## Zn5Se4S (I-4), temperature: 900, carriers: holes, doping: 19
DFT (r2SCAN) results
longitudinal modulus CL as entered in AMSET: 109 GPa

## Al2SbAs (No. 122)
hybrid DFT (HSE06) results
computed minimum direct energy gap: 1.83 eV

## CsMgH3 (R-3m)
DD-r2SCANH with spin-orbit coupling results
smallest vertical gap relative to the band gap Eg, both from DD-r2SCANH: 0.59 eV

## Mg2ZnTe3 (No. 9), wavelength: 355, thickness: 2000, diameter: 80, bias: 5, gap: HSE06, bands: semilocal, shift: 0.58
HSE06, with r2SCAN's spin-orbit correction and a shift set by hand results
remark: with an input set by hand
computed absorber energy bandgap (Eg) in the photodiode: 3.26 eV

## Zr2Se3S3 (No. 6)
rev-vdW-DF2 results
computed energy band gap: 0.4 eV

## Sc2Ti2O7 (No. 12)
DFT (r2SCAN) results
heat of formation: -3.6 eV per atom

## hexagonal yttrium indium oxide (No. 185)
the Bethe-Salpeter equation for an X-ray absorption spectrum (on r2SCAN's bands) results
remark: at one of O's 4 sites
BSE absorption cross-section at the first O K-edge peak: 0.68 Mb

## SrTm2O4 (No. 62)
r2SCAN, Reuss's bound at 300 K results
BR (300 K, r2SCAN): 129.0 GPa

## AgCuHgGeTe4 (No. 82), temperature: 300
hybrid DFT (HSE06) results
component of the lattice thermal conductivity tensor along c at 300 K (DFT-HSE06, BTE): 1.47 W m-1 K-1

## AgCuSe2 (No. 12)
r2SCAN+rVV10 results
computed energy band gap: 0.0 eV

## La4P3S (No. 65)
DFT (r2SCAN) results
mass per unit volume: 5.17 g cm⁻³
ΔE vs. competing phases: 2 meV/atom
crystal binding energy relative to isolated atoms: 5.63 eV per atom
DOS at the Fermi level: 0.25 per eV per atom

## magnesium hexafluorotitanate (No. 148)
an optimally tuned hybrid results
computed energy band gap: 10.2 eV

## InAl2P3 (Cmc21), (110) surface
DFT (r2SCAN) results
γ_surf: 0.8 J m⁻²

## CaLaMnNbO6 (No. 4), temperature: 300
r2SCAN+U results
four-phonon contribution to the total scattering rate of heat-carrying phonons at 300 K (BTE, r2SCAN+U): 7.9 %
Λ50 (r2SCAN+U phonon BTE, 300 K): 29.2 nm

## tetragonal strontium molybdate
r2SCAN+U results
κL along a at 300 K (BTE, r2SCAN+U): 3.89 W m-1 K-1
κ_lat,b (300 K, BTE, r²SCAN+U): 3.89 W m-1 K-1
κph ∥ c (300 K, BTE, r2SCAN with Hubbard U): 3.34 W m-1 K-1
lattice thermal conductivity along the most conductive direction at 300 K (BTE, r2SCAN+U): 3.89 W m-1 K-1
Λ50 (r2SCAN+U phonon BTE, 300 K): 16.6 nm
average κL at 300 K without isotope scattering (r2SCAN+U, phonon BTE): 3.76 W m-1 K-1
lab value: thermal conductivity 4.2 W/(m K) (in the basal plane, 300 K), thermal conductivity 4.2 W/(m K) (tetragonal, single crystal, along c, 300 K)

## (021) Sc3BO6 surface (No. 36)
DFT (r2SCAN) results
γ_surf: 1.1 J m⁻²

## dolomite CaMg(CO3)2 (R-3)
hybrid DFT (HSE06) results
magnetic moment per atom: 0.0 μ_B/atom

## Ge3SiO8 (P3221)
DFT (r2SCAN) results
electronic dielectric permittivity εel (r2SCAN meta-GGA): 2.79

## manganese aluminum oxide spinel (No. 227)
r2SCAN+rVV10 results
cell volume per atom: 10 Å³ per atom

## (H3O)2TiF6 (No. 92)
hybrid DFT (HSE06) results
computed energy band gap: 7.1 eV

## rock-salt ScBi (Fm-3m), gap: HSE06, wavelength: 365, period: 100, width: 30, height: 150
PBEsol, with independent particles results
real part of the film's complex refractive index at 365 nm: 2.41
thin-film extinction coefficient (k) at λ = 365 nm: 2.99

## (10-13) BaZnBe2O4 surface (No. 190)
DFT (r2SCAN) results
γ_surf: 1.1 J m⁻²

## HfVO4 (No. 13)
r2SCAN+U results
computed Kane energy at the minimum direct band gap: 0.00 eV
computed blueshift of the optical absorption onset from the electronic band gap: 1.02 eV
589 nm birefringence: 0.264
index of refraction n for 589 nm light: 2.61

## Bi4As3Se (No. 6)
Ziman's formula (on r2SCAN's electron-phonon coupling, with PBEsol's spin-orbit correction) results
phonon-limited TCR at 300 K (r2SCAN, including any SOC correction): 0.340 % per K